First-principles data

| Crystal | Space group | Case | Functional | Remark | Result | experiment |
|---|---|---|---|---|---|---|
| hexagonal CuKTe | P6_3/mmc | - | HSE06 hybrid DFT | - | calculated largest energy gap near the Fermi level 1.680 eV; calculated highest occupied to lowest unoccupied eigenvalue gap 1.680 eV | - |
| Ge11Si5 | P1 | - | HSE06 hybrid DFT | - | calculated largest energy gap near the Fermi level 0.960 eV; calculated highest occupied to lowest unoccupied eigenvalue gap 0.960 eV | - |
| tetragonal Pb3S2Se | P4/mmm | neutral Pb monovacancy (VPb) (next to 6 S), 24 atoms/cell | DFT-LDA | - | calculated largest energy gap near the Fermi level 0.327 eV; calculated highest occupied to lowest unoccupied eigenvalue gap 0.000 eV | - |
| rhombohedral Cu3Na2FrP2 | R-3m | - | HSE06 hybrid DFT | - | calculated largest energy gap near the Fermi level 1.196 eV; calculated highest occupied to lowest unoccupied eigenvalue gap 1.196 eV | - |
| monoclinic CoCuBaF6 | C2 | neutral native Cu interstitial (Cu_i), 27 atoms/cell | LC-ωPBE | doubtful | calculated largest energy gap near the Fermi level 5.757 eV | - |
| Ba2ZrGeO6 | Fm-3m | neutral Ge vacancy, 40-atom cell | r2SCAN meta-GGA | doubtful: the moment doesn't fit the electron count, so bands are partly filled on this k-mesh | calculated largest energy gap near the Fermi level 3.587 eV; calculated highest occupied to lowest unoccupied eigenvalue gap 0.000 eV | - |
| monoclinic YClBr2 | C2/m | - | evGW@r2SCAN | - | calculated largest energy gap near the Fermi level 7.108 eV; calculated highest occupied to lowest unoccupied eigenvalue gap 7.108 eV | - |
| Mo2SSe2Te | - | substitutional P impurity at the Se site (PSe) (site 2 of 2) in a sheet, 1 out of 12 | r2SCAN+D3(BJ)-ATM | - | calculated largest energy gap near the Fermi level 0.914 eV; calculated highest occupied to lowest unoccupied eigenvalue gap 0.347 eV | - |
| Mg2Zn2S3Se | R3m | In substituting for Zn (next to 4 S), 1 in 8 | HSE06 hybrid DFT | doubtful | calculated largest energy gap near the Fermi level 2.005 eV; net spin magnetic moment per cell 0.500 μ_B; max. atomic spin moment ms 0.147 μ_B | - |
| rhombohedral AlIn3As4 | R3m | - | HSE06 hybrid DFT | - | calculated largest energy gap near the Fermi level 0.786 eV; calculated highest occupied to lowest unoccupied eigenvalue gap 0.786 eV | - |
| orthorhombic Zn3Mg2S4Se | Imm2 | - | SOGGA11 | - | calculated largest energy gap near the Fermi level 2.347 eV; calculated highest occupied to lowest unoccupied eigenvalue gap 2.347 eV | - |
| NiC2N2S2 | C2/m | Ga substituting for Ni, 1 in 4 | r2SCAN+rVV10 | - | calculated largest energy gap near the Fermi level 1.232 eV; calculated highest occupied to lowest unoccupied eigenvalue gap 0.000 eV | undoped NiC2N2S2 (C2/m): band gap = 2.5 eV (powder, diffuse reflectance) |